First-principles data

Compound & Space group & Case & Theory & Remark & Work function Φ [eV] & expt. \\
\hline
Rh & Fm$\bar{3}$m, No. 225 & (111) face, surface relaxed with 1×1 periodicity, 15.4 Å slab terminated at a 2.19 Å interplanar gap & DFT (r2SCAN) & - & 5.13 & work function 5.46 eV (single crystal, (111) face, recommended value from a review of measurements) \\
NiSi & Pnma & (001) surface, outer planes as cut: Ni/Ni/Si/Si at depths of 0.0/0.7/1.3/2.2 Å, axes: 5.2 × 3.4 × 5.6 Å & rev-vdW-DF2 & not checked against measurements & 4.47 & NiSi (Pnma): work function 4.84 eV (approximate value) \\
HfSi & Pnma, No. 62 & (001) face, outer planes as cut: Si/Hf/Hf/Si at depths of 0.0/0.1/1.4/1.5 Å, axes: 6.9 × 3.8 × 5.2 Å & r²SCAN+rVV10//rev-vdW-DF2 & not checked against measurements & 4.07 & - \\
PtSi & Pnma, No. 62 & (011) face, outer planes as cut: Si2/Pt2/Pt2/Si2 at depths of 0.0/0.9/1.2/2.1 Å, axes: 5.7 × 3.6 × 6.0 Å & RPBE//rev-vdW-DF2 & not checked against measurements & 4.80 & PtSi (Pnma): work function 4.97 eV \\
Ru(0001) with W in a quarter of its top layer & - & - & RPBE & the added element's arrangement is assumed & 4.87 & - \\
W(110) with Pb in a quarter of its top layer & - & - & r²SCAN+rVV10 & the added element's arrangement is assumed & 4.27 & - \\
bare cubic TaN(100), distorted & - & - & RPBE & a soft, vacancy-free slab, unlike the real crystal & 3.24 & - \\
CoSi & P2$_{1}$3, No. 198 & (201) face, outer planes as cut: Co/Co/Si/Si at depths of 0.0/0.2/0.3/0.6 Å & optB88-vdW//rev-vdW-DF2 & not checked against measurements & 4.64 & CoSi (P213): work function 4.87 eV (polycrystal) \\
RuSi & Pm$\bar{3}$m, No. 221 & (210) face, outer planes as cut: Ru/Si/Ru/Si at depths of 0.0/0.7/1.3/2.0 Å & r²SCAN+rVV10//rev-vdW-DF2 & not checked against measurements & 4.35 & - \\
NiAl & Pm$\bar{3}$m, No. 221 & (501) face, unreconstructed vicinal with (100) terraces ending in Al, next-to-lowest-energy edge termination in PBEsol with chemical potentials halfway between their limits, least coordinated site 6-coordinate Al, 0.5 extra Al per repeat compared with bulk and terraces & DFT (PBEsol) & not checked against measurements & 4.10 & NiAl (Pm-3m): work function 4.8 eV (single crystal, (110) face) \\
TiN & Fm$\bar{3}$m, No. 225 & (112) face, miscut from nitrogen-terminated (111), not reconstructed, second most favorable edge in PBEsol at the middle of the chemical potential range, most undercoordinated atom Ti with 3 neighbors, 1.3 N atoms per period short of the bulk-plus-terrace count & LDA on rescaled PBEsol geometries & not checked against measurements & 4.10 & TiN (Fm-3m): work function 3.74 eV (approximate value) \\
TiSi2 & Fddd & (113) surface, outer planes as cut: Si/Si/Si/Ti at depths of 0.0/0.2/0.8/1.0 Å, axes: 4.8 × 8.3 × 8.5 Å & optB88-vdW//rev-vdW-DF2 & not checked against measurements & 4.86 & TiSi2 (Fddd): work function 3.95 eV \\
Ni$_{2}$Si & Pnma, No. 62 & (102) face, outer planes as cut: Ni/Si/Si/Si at depths of 0.0/0.2/0.3/0.4 Å, axes: 5.0 × 3.7 × 7.0 Å & optB88-vdW//rev-vdW-DF2 & not checked against measurements & 4.90 & Ni2Si (Pnma): work function 4.94 eV \\
CoSi$_{2}$ & - & (223) face, fluorite structure, unreconstructed, vicinal to (111), terraces terminated by a complete Si-Co-Si trilayer, most stable edge termination in PBEsol at mid-range chemical potentials, lowest-coordinated atom 5-fold Si, Si excess of 1 per period relative to bulk plus terraces & r²SCAN+rVV10 on rescaled PBEsol geometries & not checked against measurements & 5.10 & - \\
TiC & Fm$\bar{3}$m, No. 225 & (110) face, 15.3 Å slab model cleaved across an interlayer gap of 1.53 Å, relaxed with (1×1) periodicity, each face ending in Ti and C atoms & DFT (r2SCAN) & - & 3.95 & work function 3.7 eV ((110) face) \\
bare ZrN(100) & - & - & rev-vdW-DF2 & the program warned about an electronic state & 2.72 & - \\